Calculated properties

| Formula | Symmetry | System | Functional | Remark | Result | lab value |
|---|---|---|---|---|---|---|
| Sc4Te | P-421c | - | GGA-PBEsol | - | formation enthalpy -0.42 eV/atom | - |
| NaLi$_{2}$F$_{3}$ | I4/mmm | +2% uniaxial strain along [001] | GGA-PBEsol | - | computed min. direct gap 7.087 eV | - |
| hafnium titanate (HfTiO$_{4}$) | P$\bar{4}$m2 | - | GGA-PBEsol | - | formation enthalpy -3.27 eV/atom | HfTiO4 (orthorhombic alpha-PbO2 type, disordered, Pbcn): formation enthalpy -2034 kJ/mol, or -3.513 eV/atom (powder, 298 K, oxide-melt solution calorimetry with tabulated oxide enthalpies) |
| SiGe5N8 | Pm | -0.8% biaxial strain in the (001) plane | SevenNet-l3i5+D3(BJ) (machine-learned potential) | - | V/N 12.0 Å3/atom | - |
| CdSnS$_{3}$ | R3m | -3% uniaxial strain along [1-100] | PBE+D3 | - | N(E) within ~0.2 eV of E$_{F}$ 0.256 states/eV per atom | - |
| zirconium disulphide (ZrS$_{2}$) | - | 2D sheet | r²SCAN | without LO-TO splitting | maximum zone-center phonon frequency (no LO-TO splitting) 348 1/cm | - |
| tungstenite (tungsten(IV) sulfide) | P6$_{3}$/mmc | - | rev-vdW-DF2 | - | arithmetic mean of the Voigt and Reuss shear moduli 42.19 GPa; isotropic Young's modulus in the Voigt–Reuss–Hill (VRH) scheme 101.7 GPa; stiffness matrix element C11 241.2 GPa; stiffness matrix element C12 53.45 GPa; stiffness matrix element C13 10.05 GPa | WS2 (P63/mmc): Young's modulus 302.4 GPa (monolayer) |
| TiNiSi | F-43m | -0.8% uniaxial strain along [111] | GGA-PBE | - | computed VBM–CBM gap 0.70 eV | - |
| AuLiTe$_{4}$ | P2/c | - | GGA-PBEsol | - | density 7.213 g/cm^3; mean nearest-neighbor separation 2.698 Å; a-axis length 8.903 Å; lattice constant b 4.381 Å; cell length c 10.01 Å; ∠(a, c) of the conventional cell 122.6 deg | - |
| YScInN$_{3}$ | P3m1 | - | r2SCAN+D3(BJ) | - | bulk elastic modulus 191 GPa | - |
| gallium monotelluride (GaTe) | F$\bar{4}$3m | - | r²SCAN | doubtful: it includes the strain energy of another functional's geometry | formation enthalpy -0.05 eV/atom | GaTe (C2/m): formation enthalpy -78 kJ/mol (298 K, calorimetry) |
| TiHfCN | I-4m2 | - | MS2 | - | N(E) within ~0.2 eV of E$_{F}$ 0.290 states/eV per atom | - |
| Al$_{4}$P$_{3}$As | Cm | - | revPBE | - | harmonic average of the effective mass of holes over crystal directions 0.329 m₀ | - |
| AlZrN$_{2}$ | P$\bar{3}$m1 | - | PET-OMat-S (machine-learned potential) | - | stiffness matrix element C44 109.9 GPa; Hill-averaged Poisson ratio 0.231; longitudinal acoustic velocity (polycrystalline average) 8.555 km s⁻¹; shear sound speed (polycrystalline) 5.057 km s⁻¹; elastic-constant Debye temperature T$_{D}$ 757.5 K | - |
| Ge$_{7}$Si$_{5}$ | P3m1 | - | PET-OMat-S (machine-learned potential) | - | bulk elastic modulus 69 GPa | - |
| BaSrHf2O6 | Imm2 | on the lattice of BaSrTi2O6 | mBJ | doubtful | harmonic average of the effective mass of holes over crystal directions 7.418 m₀ | - |